Computed values

1. alpha-germanium monosulfide: rev-vdW-DF2 lattice constant a 10.59 Å, lattice constant b 3.668 Å, density 4.149 g/cm³, mean distance to the nearest neighbour 2.453 Å [experiment: a = 10.481, b = 3.646, c = 4.299 Å (diffraction, on the paper's own axes), density 4.2 g/cm³ (orthorhombic, B16 type)]
2. Pt3PdGeSi3 (Pm), at 5 GPa: DFT-PBEsol lattice constant a 5.564 Å, lattice constant b 3.572 Å, lattice constant c 5.933 Å, density 11.95 g/cm³, mean distance to the nearest neighbour 2.422 Å, mean distance from the Pd site to its 10 nearest neighbours 2.648 Å
3. YLuGa2O6 (I-42m), at 5 GPa: DFT-PBE lattice constant a 5.336 Å, lattice constant c 7.598 Å, density 7.665 g/cm³, mean distance to the nearest neighbour 2.011 Å, shortest distance from Ga to its first shell of neighbours 1.900 Å, longest distance from Ga to its first shell of neighbours 1.973 Å
4. BaCaCr2O6 (P4/mmm), (001)-plane biaxial strain: -1%: DFT-PBEsol (remark: not the ground state) lattice constant a 3.790 Å, lattice constant c 7.647 Å, density 5.705 g/cm³, mean distance to the nearest neighbour 2.042 Å, shortest distance from Ca to its first shell of neighbours 2.619 Å, longest distance from Ca to its first shell of neighbours 2.680 Å